First-principles data

monoclinic ordered TaW₁.₅Mo₀.₅N₃ (Cm) was studied in r²SCAN, where its lattice parameter a equals 12.54 Å, its b-axis length equals 2.888 Å and its c-axis lattice parameter equals 7.607 Å.

The Ag_{Pt} defect (next to 3 Al, 3 Cu and 6 Pt) in rhombohedral Pt₃Cu₂Al₂ (R3m) (16.7% Ag) was studied in r²SCAN, where its lattice parameter a equals 2.801 Å, its c-axis lattice parameter equals 44.16 Å, its mean dopant–neighbour distance over the 12 closest atoms equals 2.781 Å and its change in average atomic volume equals 1.055 %.

Within GGA-PBEsol, monoclinic Ru₃Co₃Ni₂Al₄ (P2/m) is found to have a lattice parameter a of 6.368 Å, a b-axis length of 2.906 Å, a c-axis lattice parameter of 8.090 Å, a crystal density of 8.202 g/cm3, an average nearest-neighbor distance of 2.452 Å and a ∠(a, c) of the conventional cell of 107.5 °.

Within r²SCAN, monoclinic Ir₂Co₅ (C2/m) is found to have a lattice parameter a of 8.157 Å, a b-axis length of 3.640 Å, a c-axis lattice parameter of 5.803 Å, a crystal density of 13.22 g/cm3, an average nearest-neighbor distance of 2.560 Å and a ∠(a, c) of the conventional cell of 98.08 °.

Ga2PAs (Pmc21) was studied in HSE, where its lattice parameter a equals 3.942 Å, its b-axis length equals 7.887 Å and its c-axis lattice parameter equals 11.13 Å.

Ta substituting for Nb (site 1 of 2) in NbIr (Pmma) (1 in 12) was studied in r²SCAN, where its lattice parameter a equals 13.73 Å, its b-axis length equals 2.861 Å, its c-axis lattice parameter equals 4.844 Å, its mean dopant–neighbour distance over the 12 closest atoms equals 2.825 Å and its change in average atomic volume equals -0.004 %.

Within r²SCAN, Cr₂AlB₂ MAB phase is found to have a lattice parameter a of 2.909 Å, a b-axis length of 10.99 Å and a c-axis lattice parameter of 2.914 Å. Experiment gives Cr2AlB2 (Cmmm) a = 2.939, b = 11.06, c = 2.971 Å (powder X-ray diffraction, on the paper's own axes).

tetragonal ordered LaIn₀.₅Ga₂Al₁.₅ (P-4m2) was studied in r²SCAN, where its lattice parameter a equals 4.522 Å and its c-axis lattice parameter equals 10.49 Å.

Within r²SCAN, trigonal Au₄AgCu₂Sn₅ (P3m1) is found to have a lattice parameter a of 4.245 Å and a c-axis lattice parameter of 16.17 Å.

orthorhombic MgPdAg₆ (Fmmm) was studied in r²SCAN (remark: doubtful: the k-mesh, or the interpolation on it, may be too coarse), where its lattice parameter a equals 5.731 Å, its b-axis length equals 5.733 Å, its c-axis lattice parameter equals 16.51 Å and its average nearest-neighbor distance equals 2.865 Å.

The Zn_{Al} defect in monoclinic La₂FeAlO₆ (C2/m) (1 in 4) was studied in r²SCAN (remark: not the ground state), where its lattice parameter a equals 9.513 Å, its b-axis length equals 5.454 Å, its c-axis lattice parameter equals 5.517 Å, its mean dopant–neighbour distance over the 6 closest atoms equals 2.029 Å and its change in average atomic volume equals 0.884 %.

tetragonal Ti₃Nb₂ (I4/mmm) was studied in r²SCAN, where its lattice parameter a equals 3.448 Å, its c-axis lattice parameter equals 14.63 Å, its crystal density equals 6.286 g/cm3, its average nearest-neighbor distance equals 2.824 Å and its minimum nearest-neighbour distance equals 2.816 Å.